formula; space group; system; theory; volume [A^3/atom]; experimental value
tetragonal CsO2; I4/mmm; -; LAK; 23.4; volume = 24.55 Å³/atom (diffraction)
TbInO3; P63cm; -; r2SCAN; 14.1; volume = 14.14 Å³/atom (273 K, diffraction)
B11 TiAg; P4/nmm; -; optB88-vdW; 17.3; TiAg (P4/mmm): volume = 17.17 Å³/atom (diffraction)
NdFeO3; No. 62; -; r²SCAN0; 11.7; volume = 11.82 Å³/atom (293 K, diffraction)
FeAl; Pm-3m; -; optB86b-vdW; 11.7; volume = 12.32 Å³/atom (diffraction)
Heusler Pd2ZrIn; -; -; r²SCAN+D4; 17.7; -
cotunnite (PbCl2); No. 62; -; SCAN; 26.4; volume = 25.91 Å³/atom (diffraction)
Na2Ga2GeS6; No. 43; -; r²SCAN0; 23.6; volume = 23.31 Å³/atom (293 K, diffraction)
Cr3Si; Pm-3n; -; revPBE+D3; 11.0; volume = 11.81 Å³/atom (diffraction)
chalcopyrite AgInS2; No. 122; -; PBE0; 24.8; volume = 24.16 Å³/atom (diffraction)
demicheleite-(I) (BiSI); Pnma; -; r²SCAN+D3; 31.1; volume = 29.62 Å³/atom (diffraction)
orthorhombic ZnSiN2; No. 33; -; OFR2; 10.3; -
K4Si23; Pm-3n; -; LAK; 20.3; volume = 20.24 Å³/atom (diffraction)
Re2Al; I4/mmm; -; HSE06; 14.1; -
TlCuSe2; No. 122; -; OFR2; 25.1; volume = 24.81 Å³/atom (diffraction)
diaspore (AlO(OH)); No. 62; -; HSE06+D3; 7.2; volume = 7.38 Å³/atom (diffraction)
TmIn3; No. 221; -; revTPSS; 23.1; volume = 23.53 Å³/atom (diffraction)
Ba2B10O17; P-1; -; rVV10; 10.8; volume = 10.64 Å³/atom (296 K, diffraction)
wolframite-type MgWO4; No. 13; -; PBE+U; 11.3; volume = 10.98 Å³/atom (diffraction)
LaRh; No. 63; -; PET-OMat (a learned potential that was trained on PBE), at its own relaxed structure and not DFT's; 23.9; -
MnP-type IrSi; Pnma; -; revPBE+D3; 13.7; volume = 13.99 Å³/atom (diffraction)
wurtz-kesterite Li2ZnSnSe4; -; -; r2SCAN; 24.9; volume = 24.45 Å³/atom (296 K, diffraction)
bcc Mo; -; -; BLYP; 16.4; volume = 15.59 Å³/atom (diffraction)
CeCo3B2; P6/mmm; -; HSE06+D3; 10.8; volume = 11.23 Å³/atom (diffraction)
rutile NiF2; -; -; rev-vdW-DF2; 11.2; volume = 11.12 Å³/atom (diffraction)
SmNbO4; No. 15; -; r²SCAN0; 12.7; -
rutile-type RuO2; -; -; revPBE+D3; 10.5; volume = 10.46 Å³/atom (diffraction)
Zn3P2S8; P-4n2; -; r2SCAN; 21.5; volume = 21.31 Å³/atom (diffraction)
fluorite TbO2; No. 225; 4f electrons in the valence; HSEsol; 11.6; volume = 11.85 Å³/atom (diffraction)
2H-SnS2; P-3m1; -; LDA; 21.7; -
A15 Nb3Sn; -; -; vdW-DF2; 20.0; volume = 18.42 Å³/atom (diffraction)
Na2SO3; No. 147; -; revTPSS; 13.5; volume = 13.10 Å³/atom (diffraction)